Computed values

Formula	Space group	Method	Atomic volume [Å3/atom]	expt.
tetragonal YPt2Zn4	I4/mmm	r2SCAN	16.0	-
wolframite-type scandium tantalate	-	r2SCAN	11.6	-
tetragonal ScAg2In4	I4/mmm	r2SCAN	22.0	-
rhombohedral Sr4RuO6	R-3c	r2SCAN	14.8	-
tetragonal MnIrO4	I41md	r2SCAN	9.9	-
anticotunnite rubidium sulfide	-	rev-vdW-DF2	34.4	Rb2S (Fm-3m): volume = 37.31 Å³/atom (diffraction)
tetragonal Ho2CdH2	I4/mmm	r2SCAN	16.8	-
orthorhombic LuRuH3	Cmcm	r2SCAN	9.5	-
triclinic Li2NiTi4O4(PO4)4	P-1	r2SCAN+U	11.1	-
alpha-BaHf(PO4)2	-	HSE06	15.1	-
orthorhombic SrCd3O4	Cmmm	r2SCAN0	13.7	-
monoclinic ordered CuGaTe1.5S0.5	C2	HSE06	25.2	-
orthorhombic Mn2Pd5Zn	Cmmm	r2SCAN	14.7	-
Ruddlesden–Popper Sr4Ti3O10	-	r2SCAN+U+rVV10	12.6	-
AuAsS	Pca21	HSE06+D3	20.7	-
monoclinic Hf2S3	C2/m	r2SCAN	19.8	-
orthorhombic CaCo2Ga3	Cmcm	r2SCAN	16.4	-
MgV2O5	Cmcm	r2SCAN+U	12.6	-
orthorhombic Pd3Au2H	Imm2	r2SCAN	14.0	-
cubic ordered HgTe0.875Se0.125	F-43m	r2SCAN+rVV10	34.1	-
Cu3Mn3Te8	R-3m	r2SCAN	25.2	-
triclinic LiGeTe2	P-1	r2SCAN	29.3	-
V5Si3	I4/mcm	r2SCAN	12.8	volume = 13.21 Å³/atom (diffraction)
trigonal In3Te2	P-3m1	r2SCAN	32.8	-
CsCl-type MgPd	-	r2SCAN	15.7	volume = 15.78 Å³/atom (diffraction)
monoclinic Zr2NiGa3	Cm	r2SCAN	16.6	-
tetragonal In2AsSe	P4/mmm	r2SCAN	23.7	-
YNi2Ge2	I4/mmm	r2SCAN	15.9	-
monoclinic silver(II) oxide	-	HSE06	14.0	volume = 13.33 Å³/atom (diffraction)
tetragonal lanthanum platinum borocarbide (LaPt2B2C)	I4/mmm	r2SCAN	13.5	-
orthorhombic CaSmGa2Al2	Imm2	r2SCAN	20.4	-
tetragonal Sc4Ir2Pd	I4/mmm	r2SCAN	18.6	-